DFT results

LaHBrF (R-3m) / an estimate of Ce³⁺'s light (PBEsol ΔSCF and a learned potential's force constants, scaled to measurement) / est. Ce(III) 5d-to-4f transition energy in emission 3.58 eV
Ti4AlC3 (P63/mmc), (10-12) surface / DFT (LDA) / vacuum work function 3.83 eV
Sr4Mg3Au (P4/mmm) / DFT (r2SCAN) / B0 24 GPa
Be2Si2AsP3 (C2), Ga_i center / the study of a defect (r2SCAN, against HSE06's band edges) / energy of formation of the defect with the Fermi energy at the gap centre, in the growth limit that favours it 3.69 eV / interstitial formation energy at mid-gap (elemental reference) 3.37 eV
Sc2Ni2Tl (Cmmm) / DFT (r2SCAN) / net magnetization 0.00 μB/atom
Mg2GaSbN4 (Pmn2_1) / G0W0 with spin-orbit coupling / computed band gap 3.01 eV
Nd3Ag4Sn4(001) (Immm) / DFT (r2SCAN) / surface formation energy 1.16 J m-2
CuZn2AlS4 (I-42m) / hybrid DFT (HSE06) / computed minimum direct energy gap 3.02 eV / density 3.76 g cm⁻³ / energy relative to competing phases 1 meV/atom
Ac6PuO12 (R-3) / DFT (r2SCAN) / B0 115 GPa
BaPb3Te4 (Cmmm) / r2SCAN+rVV10 / density 7.23 g cm⁻³ / energy relative to competing phases 29 meV/atom / atomization energy per atom 3.56 eV atom⁻¹
MnFeSi (P3m1) / DFT (r2SCAN) / computed band gap 0.00 eV
hexagonal GaTe (P63/mmc) / r2SCAN+rVV10 / net magnetization 0.00 μB/atom
terbium monobromide (R-3m) / r2SCAN+rVV10 / crystal elongation from the Wulff construction 1 / flatness of the Wulff construction 4.63 / area fraction of the dominant facet family in the Wulff shape 70 % / area-weighted mean surface energy from the Wulff construction 0.27 J m-2 / ΔEf (5 nm particle) -1.367 eV atom⁻¹ / ECS sphericity 0.65
CoIn8V7O32 (Fmm2) / DFT (r2SCAN) (remark: the magnetic order is undecided) / maximum on-site magnetic moment 2.26 Bohr magnetons / μ_0M_s 0.07 T / energy of the lowest non-ferromagnetic order relative to the ferromagnetic state 0.0 meV per magnetic atom
KCu2NbS4 (Ama2) / TASK / computed smallest vertical gap minus fundamental gap at the TASK level 0.05 eV
Sc5S6 (C2/m) / DFT (r2SCAN) / volume 19.0 Å^3/atom